Simulation summary

Crystal  Symmetry  System  measured  Functional  Remark  Result
AlLa2LuO6  C2/m  -  -  TPSS  -  directionally averaged hole effective mass (harmonic mean) 1.327 m0
CoPt  Pmma  -  -  DFT (PBEsol)  -  bulk modulus B 252 GPa
GeHfO8Zr2  Cm  -  -  SevenNet-0 (machine-learned potential)  -  formation enthalpy -2.94 eV/atom
ordered Ti0.5Zr0.5S2  P3m1  under uniaxial strain of -1.5% in the [11-20] direction  -  hybrid DFT (HSE06)  -  calculated E_g (direct) 1.173 eV
La2NiO6Sn  P21/c  +0.5% biaxial strain parallel to (001)  -  r2SCANh  -  largest local spin magnetic moment μ_spin 1.711 μB
Ag2Cl5Cs3  P4/mmm  -  -  DFT (PBE)  -  density 4.470 g/cm³; ⟨d_NN⟩ 3.310 Å; lattice parameter along the a axis 3.841 Å; lattice constant c 19.93 Å; mean bond length between the Ag site and its 8 nearest neighbours 3.187 Å
GePbSe2  P-6m2  -  -  DFT-LDA  -  DOS near E_F (about ±0.2 eV) 0.129 states/eV per atom
S2Se2TaW  P-6m2  -  -  PBE+D3(BJ)  -  density 8.408 g/cm³; ⟨d_NN⟩ 2.502 Å; lattice parameter along the a axis 3.283 Å; lattice constant c 12.41 Å; mean bond length between the Ta site and its 6 nearest neighbours 2.568 Å
ErO2S2Ta  R-3m  -  -  DFT (PBEsol)  -  V/N 15.0 Å³/atom
ordered InP0.2As0.8  R3m  -  -  PET-MAD-S 1.6 (machine-learned potential)  -  V/N 27.8 Å³/atom
NbZr2Al3N6  P3m1  -  -  MACE-MPA-0 (machine-learned potential)  -  bulk modulus B 227 GPa
10H-SiC  P3m1  -  volume 10.34 Å³/atom (diffraction)  DFT (r2SCAN)  -  V/N 10.4 Å³/atom
Al2InN4Sc  P3m1  -1.5% biaxial strain parallel to (11-20)  -  DFT (PBE)  -  lowest optical phonon frequency at Γ (imaginary shown as negative) 83.24 cm⁻¹; direction-averaged optical dielectric constant 5.891; isotropically averaged refractive index n(λ → ∞) 2.427
O4ScTa  Cmc21  P = 15 GPa  -  DFT (PBEsol)  -  effective mass of electrons 1.59 m0
1T-HfSe2  P-3m1  -3% biaxial strain in the (0001) plane  -  optB86b-vdW  -  lowest optical phonon frequency at Γ (imaginary shown as negative) 100.6 cm⁻¹
BrCsF  I4/mmm  -1.5% biaxial strain parallel to (001)  -  DFT (PBE)  doubtful  directionally averaged hole effective mass (harmonic mean) 2.705 m0